First-principles data

* SeTe₅Zn₆ (space group P3m1, no. 156), [11̄00] axis strained uniaxially by -1%: GGA-PBEsol lattice constant a 4.207 Å, lattice constant c 20.92 Å, density 5.704 g/cm³, mean distance to the nearest neighbour 2.572 Å, shortest distance from Te to its first shell of neighbours 2.603 Å, longest distance from Te to its first shell of neighbours 2.638 Å
* MnFe2 (space group Cmme), +0.8% biaxial strain in the (100) plane: GGA-PBEsol lattice constant a 2.744 Å, lattice constant b 3.952 Å, lattice constant c 11.96 Å, density 8.531 g/cm³, mean distance to the nearest neighbour 2.394 Å, shortest distance from Fe to its first shell of neighbours 2.406 Å
* C₂MoZr (space group P4/mmm, no. 123), (001) plane strained biaxially by +1.5%: r²SCAN lattice constant a 3.260 Å, lattice constant c 4.466 Å, density 7.390 g/cm³, mean distance to the nearest neighbour 2.233 Å, shortest distance from C to its first shell of neighbours 2.233 Å, longest distance from C to its first shell of neighbours 2.305 Å
* HgMgS₂ (space group P3m1, no. 156), [0001] axis strained uniaxially by +1%: GGA-PBE lattice constant a 4.135 Å, lattice constant c 6.775 Å, density 4.784 g/cm³, mean distance to the nearest neighbour 2.510 Å, shortest distance from Mg to its first shell of neighbours 2.484 Å, longest distance from Mg to its first shell of neighbours 2.494 Å
* SSeZn₂ (space group P3m1, no. 156), [0001] axis strained uniaxially by +0.5%: GGA-PBEsol lattice constant a 3.881 Å, lattice constant c 19.19 Å, density 4.814 g/cm³, mean distance to the nearest neighbour 2.366 Å, shortest distance from S to its first shell of neighbours 2.321 Å, longest distance from S to its first shell of neighbours 2.359 Å
* Na2Be3S4 (space group P-6m2): GGA-PBEsol lattice constant a 6.957 Å, lattice constant c 4.272 Å, density 1.866 g/cm³, mean distance to the nearest neighbour 2.209 Å, shortest distance from S to its first shell of neighbours 2.002 Å, longest distance from S to its first shell of neighbours 2.031 Å
* CdS₄Zn₃ (space group P3m1, no. 156): GGA-PBE lattice constant a 3.919 Å, lattice constant c 12.94 Å, density 4.215 g/cm³, mean distance to the nearest neighbour 2.377 Å, shortest distance from Zn to its first shell of neighbours 2.349 Å, longest distance from Zn to its first shell of neighbours 2.388 Å
* BaO₂Zn (space group P3m1, no. 156), at 0.5 GPa: GGA-PBE lattice constant a 3.761 Å, lattice constant c 6.195 Å, density 5.136 g/cm³, mean distance to the nearest neighbour 2.132 Å
* Ba₂O₉SrTi₃ (space group Amm2, no. 38): r²SCAN lattice constant a 3.955 Å, lattice constant b 16.92 Å, lattice constant c 5.663 Å, density 5.694 g/cm³, mean distance to the nearest neighbour 2.075 Å, shortest distance from Sr to its first shell of neighbours 2.706 Å
* TaP (space group P-6m2), -0.75% biaxial strain in the (11-20) plane: r²SCAN lattice constant a 3.305 Å, lattice constant c 3.290 Å, density 11.23 g/cm³, mean distance to the nearest neighbour 2.520 Å, shortest distance from P to its first shell of neighbours 2.520 Å, longest distance from P to its first shell of neighbours 2.527 Å; vs experiment: unstrained TaP (I41md): density = 11.1 g/cm³
* B33 CuZr, (100) plane strained biaxially by -3%: r²SCAN lattice constant a 3.382 Å, lattice constant b 10.15 Å, lattice constant c 3.990 Å, density 7.508 g/cm³, mean distance to the nearest neighbour 2.604 Å, shortest distance from Cu to its first shell of neighbours 2.478 Å; vs experiment: unstrained CuZr (amorphous): density = 7.3 g/cm³
* AlInGa6Sb8 (space group F-43m): r²SCAN lattice constant a 12.39 Å, density 5.358 g/cm³, mean distance to the nearest neighbour 2.671 Å, shortest distance from Al to its first shell of neighbours 2.688 Å, longest distance from Al to its first shell of neighbours 2.688 Å
* Ge₂PbSi (space group R3m, no. 160), [11̄00] axis strained uniaxially by -1%: GGA-PBEsol lattice constant a 4.135 Å, lattice constant c 20.85 Å, density 6.100 g/cm³, mean distance to the nearest neighbour 2.475 Å, shortest distance from Ge to its first shell of neighbours 2.383 Å, longest distance from Ge to its first shell of neighbours 2.735 Å
* As₂Co₂Cs₂O₇ (space group Cm, no. 8): PBE+U lattice constant a 10.72 Å, lattice constant b 10.26 Å, lattice constant c 5.640 Å, β of the conventional cell 121.5 °
* MoSSe₃W (space group P3m1, no. 156), (0001) plane strained biaxially by +1%: PBE+D3(BJ) lattice constant a 3.278 Å, lattice constant c 12.55 Å, density 7.802 g/cm³, mean distance to the nearest neighbour 2.496 Å, shortest distance from Se to its first shell of neighbours 2.526 Å, longest distance from Se to its first shell of neighbours 2.543 Å
* Al₂InN₄Sc (space group I4̄, no. 82): GGA-PBE lattice constant a 4.723 Å, lattice constant c 9.157 Å, density 4.385 g/cm³, mean distance to the nearest neighbour 1.974 Å
* WReS2Se2 (space group Pm), +4.5% biaxial strain in the (001) plane: PBE+D3(BJ) lattice constant a 5.800 Å, lattice constant b 3.328 Å, lattice constant c 12.16 Å, density 8.376 g/cm³, mean distance to the nearest neighbour 2.447 Å, shortest distance from S to its first shell of neighbours 2.370 Å
* GeSn (space group P6₃mc, no. 186): GGA-PBE lattice constant a 4.386 Å, lattice constant c 7.191 Å, density 5.305 g/cm³, mean distance to the nearest neighbour 2.686 Å, shortest distance from Sn to another atom 2.686 Å
* cubic perovskite CsCaF3 (space group Pm-3m): GGA-PBEsol lattice constant a 4.498 Å, density 4.197 g/cm³, mean distance to the nearest neighbour 2.435 Å, shortest distance from F to its first shell of neighbours 2.249 Å, longest distance from F to its first shell of neighbours 2.249 Å; vs experiment: a = 4.522 Å (perovskite)
* HfO₈Sn₃ (space group Pmmm, no. 47), (010) plane strained biaxially by +4.5%: GGA-PBEsol lattice constant a 3.349 Å, lattice constant b 6.642 Å, lattice constant c 7.096 Å, density 6.971 g/cm³, mean distance to the nearest neighbour 2.099 Å, shortest distance from Sn to its first shell of neighbours 2.052 Å
* Ba2AgAuBi2 (space group P-6m2): LDA lattice constant a 4.851 Å, lattice constant c 9.040 Å, density 8.991 g/cm³, mean distance to the nearest neighbour 3.064 Å
* NaI (space group Fm-3m), at 3 GPa: r²SCAN lattice constant a 6.178 Å, density 4.222 g/cm³, mean distance to the nearest neighbour 3.089 Å, shortest distance from Na to its first shell of neighbours 3.089 Å, longest distance from Na to its first shell of neighbours 3.089 Å, change in volume -11.96 %; vs experiment: NaI (Fm-3m) at ambient pressure: density = 3.67 g/cm³; NaI (NaCl structure, Fm-3m) at ambient pressure: a = 6.462 Å
* WMoS2Te2 (space group P3m1): PBE+D3(BJ) lattice constant a 3.320 Å, lattice constant c 12.96 Å, density 8.043 g/cm³, mean distance to the nearest neighbour 2.519 Å, shortest distance from Mo to its first shell of neighbours 2.420 Å, longest distance from Mo to its first shell of neighbours 2.707 Å
* Li4Mn3AlO8 (space group C2): PBE+U lattice constant a 10.61 Å, lattice constant b 5.786 Å, lattice constant c 5.236 Å, β of the conventional cell 113.0 °
* CoFe₂Ni (space group Fm3̄m, no. 225), at 12 GPa: GGA-PBEsol lattice constant a 5.528 Å, density 9.016 g/cm³, mean distance to the nearest neighbour 2.394 Å, shortest distance from Fe to its first shell of neighbours 2.394 Å, longest distance from Fe to its first shell of neighbours 2.394 Å, change in volume -4.984 %
* B₄Cr₃ (space group Immm, no. 71), (001) plane strained biaxially by -1%: GGA-PBE lattice constant a 2.889 Å, lattice constant b 2.909 Å, lattice constant c 13.09 Å, density 6.015 g/cm³, mean distance to the nearest neighbour 1.921 Å, shortest distance from Cr to its first shell of neighbours 2.132 Å; vs experiment: B4Cr3 (Immm): a = 2.952, b = 2.986, c = 13.02 Å (diffraction, on the paper's own axes); unstrained B4Cr3 (Immm): density = 5.76 g/cm³ (theoretical density)
* Li2NbBiO6 (space group R-3), +2.25% biaxial strain in the (0001) plane: GGA-PBE lattice constant a 5.384 Å, lattice constant c 14.16 Å, density 5.768 g/cm³, mean distance to the nearest neighbour 2.018 Å, shortest distance from O to its first shell of neighbours 2.002 Å, longest distance from O to its first shell of neighbours 2.147 Å
* HfSe₈Zr₃ (space group C2/m, no. 12): GGA-PBE lattice constant a 15.77 Å, lattice constant b 5.007 Å, lattice constant c 6.801 Å, density 6.710 g/cm³, mean distance to the nearest neighbour 2.691 Å, β of the conventional cell 92.11 °
* C₄MoSi₂W (space group P3m1, no. 156), (0001) plane strained biaxially by -0.5%: GGA-PBEsol lattice constant a 3.076 Å, lattice constant c 11.05 Å, density 7.043 g/cm³, mean distance to the nearest neighbour 1.915 Å, shortest distance from W to its first shell of neighbours 2.006 Å, longest distance from W to its first shell of neighbours 2.098 Å
* HfO₆SnSr₂ (space group P4/mmm, no. 123): GGA-PBEsol lattice constant a 4.087 Å, lattice constant c 8.118 Å, density 6.960 g/cm³, mean distance to the nearest neighbour 2.201 Å
* CoNiO₄Pd₂ (space group C2/m, no. 12): GGA-PBE lattice constant a 12.06 Å, lattice constant b 2.873 Å, lattice constant c 5.022 Å, density 7.608 g/cm³, mean distance to the nearest neighbour 1.941 Å, β of the conventional cell 98.15 °
* BrGe₂P, nanosheet, -2.4% uniaxial strain along the shortest lattice vector: GGA-PBE lattice constant a 3.690 Å, lattice constant b 4.648 Å, mean distance to the nearest neighbour 2.501 Å, height between the outermost atoms 8.711 Å, shortest distance from P to its first shell of neighbours 2.418 Å, longest distance from P to its first shell of neighbours 2.494 Å